We ran r2SCAN on orthorhombic LaDySi [Pnma, #62] and found that its volume is 27.9 Å³/atom. We ran PBEsol against the same structure on cubic lithium phosphide (Li₃P) [Fm-3m, #225] (compare: structure) and found that its energy in PBEsol above the lower structure in its try's report is 21 meV per atom. We ran golden rule with model ε(q) on k·p from HSE with spin-orbit coupling, exact exchange interpolated by composition on InSb under −0.3% strain and found that its log10 of the direct hole Auger coefficient Cp is -26.20 cm⁶/s. When SiC: 4H-SiC with 3 C and 1 O added, and 2 Si removed, structure a258b6 is calculated with our DFT code (PBEsol), the energy from the start is -1.38 eV. When WSe2 with 20% WS2, doped with 10^20 cm⁻³ Ta, grown at 900 °C with anion share 0.8 is calculated with VASP (PBEsol with hybrid band edges), the log10 of the holes per cm³ is 19.03, the acceptor level is 0.167 eV and the supersaturation is -0.358 eV. We ran band-to-band tunnelling in the simulated diode, from HSE06-matched PBE bands on In₄AsP₃ (1.7 µm, 1e15 cm⁻³ doping) and found that its log10 of the tunnelling current at breakdown is -7.52 A/cm². We ran HSE06, with the vacuum from r2SCAN+rVV10 on a (0001) slab of rhombohedral PIBr₄ [R-3m, #166] and found that its ionisation energy by HSE06 is 6.65 eV and its electron affinity by HSE06 is 4.77 eV. When Al2O3: α-Al2O3 with 1 C, 2 O and 2 H added, and 1 Al removed, in charge state −1, structure 59f22d is calculated with our DFT code (PBEsol), the energy from the start is -2.19 eV. When NiSi3As [P-3m1] is calculated with r2SCAN, the formation energy is -0.23 eV/atom. When hexagonal CsHf₂N₃ [P6₃/mmc, #194] is calculated with r2SCAN+rVV10, the magnetic moment is 0.00 μB/atom. When tetragonal SmCu₂Si₂ [I4/mmm, #139] is calculated with r2SCAN, the formation energy is -0.64 eV/atom. When rhombohedral TiGeO₃ [R-3, #148] is calculated with HSE06, the calculated least direct gap is 2.61 eV. We ran r2SCAN on rhombohedral strontium titanate (SrTiO₃) [R3c, #161] and found that its volume is 12.0 Å³/atom. In experiments on SrTiO3 (Pm-3m), the volume is 11.91 Å³/atom (diffraction). When monoclinic BiTe₃ [C2, #5] is calculated with r2SCAN+rVV10, the exfoliation energy is 20.4 meV/Å² and the exfoliation energy without the dispersion term is 5.5 meV/Å². We ran PBE on tetragonal SrAu₂Ge₂ [I4/mmm, #139] and found that its calculated band gap is 0.00 eV. When hexagonal cesium magnesium chloride (CsMgCl₃) [P6₃/mmc, #194] is calculated with r2SCAN+rVV10, the hole self-trapping energy is 0.78 eV and the depth of the self-trapped hole's level is 2.45 eV. We ran r2SCAN on trigonal RbNaThF₆ [P-3, #147] and found that its magnetic moment is 0.00 μB/atom. We ran RPBE on a (001) slab of tetragonal ThOsIrSi₂ [P4/nmm, #129] and found that its adsorption energy of N by RPBE is -0.49 eV, its adsorption energy of O by RPBE is -1.65 eV and its adsorption energy of N less that of O by RPBE is 1.16 eV. When BaScF5 [C2/c] is calculated with r2SCAN, the calculated least direct gap is 6.59 eV. We ran r2SCAN+rVV10 on KRaBaPt [P3m1] and found that its magnetic moment is 0.00 μB/atom. We ran r2SCAN on tetragonal ThPt₂Si₂ [P4/nmm, #129] and found that its volume is 17.9 Å³/atom. When CaSn2F6 [P-1] is calculated with r2SCAN+rVV10, the volume is 16.0 Å³/atom. When it is measured, the volume is 16.73 Å³/atom (diffraction). When Si: the Si(001) surface with 3 O and 2 Si added, structure 0065e1 is calculated with our DFT code (PBEsol), the energy from the start is -0.23 eV. When monoclinic Ba₂ZnCl₆ [P2₁, #4] is calculated with r2SCAN, the magnetic moment is 0.00 μB/atom.